First-principles data

NbWO₄ (No. 187), (0001) plane strained biaxially by +1.5%, remaining dimensions unchanged by PBE+D3(BJ) -> mean density of states in a window of roughly ±0.2 eV centred on E_F 0.426 states/eV per atom, mean in-plane stress σ_∥ (positive = tensile) 8.790 GPa
CdAl₄ (No. 166), +2% [112̄0] uniaxial strain by DFT (PBEsol) (remark: doubtful) -> mean density of states in a window of roughly ±0.2 eV centred on E_F 0.425 states/eV per atom
Pb₄C₃Ge (No. 215) by DFT-LDA -> mean density of states in a window of roughly ±0.2 eV centred on E_F 0.072 states/eV per atom, G_H 52.30 GPa, modulus of elasticity (Hill average) 130.5 GPa, elastic constant C11 136.0 GPa, elastic constant C12 61.43 GPa, elastic constant C44 65.59 GPa
Ag2CdMg (P4/mmm) by DFT-LDA -> mean density of states in a window of roughly ±0.2 eV centred on E_F 0.262 states/eV per atom
Fe₃Ni₂ (No. 12), -2.25% [001] uniaxial strain by DFT (PBEsol) -> mean density of states in a window of roughly ±0.2 eV centred on E_F 1.126 states/eV per atom, spin polarization near E_F -38.57 %, largest atomic spin magnetic moment 2.460 μB, σ_uniaxial (tensile > 0) -8.424 GPa [experiment: unstrained Fe0.6Ni0.4 (alloy, Fm-3m): ordered moment = 2.44 μB (polycrystal, for Fe, 298 K, disordered, neutron scattering)]
TiTaNbN₃ (No. 44), under +3.6% shear between [010] and [100] by DFT (PBE) -> mean density of states in a window of roughly ±0.2 eV centred on E_F 0.423 states/eV per atom
Li₄NbO₄ (No. 87) by DFT (PBE) -> mean density of states in a window of roughly ±0.2 eV centred on E_F 0.032 states/eV per atom
Fe2Ni (I4/mmm) by PW91 -> mean density of states in a window of roughly ±0.2 eV centred on E_F 0.796 states/eV per atom, ⟨v_F⟩ 3.652 10⁵ m/s, spin polarization near E_F -57.94 %, largest atomic spin magnetic moment 2.627 μB
Mn₃Ge (No. 223), +1% [001] uniaxial strain by DFT (PBEsol) -> mean density of states in a window of roughly ±0.2 eV centred on E_F 1.427 states/eV per atom, spin polarization near E_F 40.94 %, largest atomic spin magnetic moment 0.833 μB, E_strain 0.923 meV per atom, σ_uniaxial (tensile > 0) 2.478 GPa [experiment: unstrained Mn3Ge (hexagonal, breathing kagome, P63/mmc): ordered moment = 2.2 μB (for Mn, 10 K, polarized neutron diffraction)]
Sr₂RhO₄ (No. 139), at 15 GPa by DFT (PBE) -> mean density of states in a window of roughly ±0.2 eV centred on E_F 0.566 states/eV per atom, largest atomic spin magnetic moment 0.001 μB
NiCu₂Al (No. 166), [0001] axis strained by +2.25%, remaining dimensions unchanged by vdW-DF-cx -> mean density of states in a window of roughly ±0.2 eV centred on E_F 0.619 states/eV per atom, ⟨v_F⟩ 4.421 10⁵ m/s, E_strain 4.996 meV per atom, σ_uniaxial (tensile > 0) 5.612 GPa
ordered Ga₀.₅Al₀.₅ (No. 221) by rSCAN -> mean density of states in a window of roughly ±0.2 eV centred on E_F 0.379 states/eV per atom, ⟨v_F⟩ 17.32 10⁵ m/s
Sb₂CoNiO₆ (No. 99) by BLYP -> mean density of states in a window of roughly ±0.2 eV centred on E_F 0.420 states/eV per atom, spin polarization near E_F -16.76 %, largest atomic spin magnetic moment 0.699 μB
Ca₄ZnBi (No. 99) by DFT (PBE) (remark: doubtful) -> mean density of states in a window of roughly ±0.2 eV centred on E_F 0.551 states/eV per atom
MgCu3S2Se2 (P3m1) by DFT (PBE) -> mean density of states in a window of roughly ±0.2 eV centred on E_F 0.803 states/eV per atom
fcc Ni by BLYP -> mean density of states in a window of roughly ±0.2 eV centred on E_F 1.730 states/eV per atom, ⟨v_F⟩ 2.756 10⁵ m/s, spin polarization near E_F -80.40 %, largest atomic spin magnetic moment 0.633 μB [experiment: ordered moment = 0.62 μB (for Ni, neutron scattering)]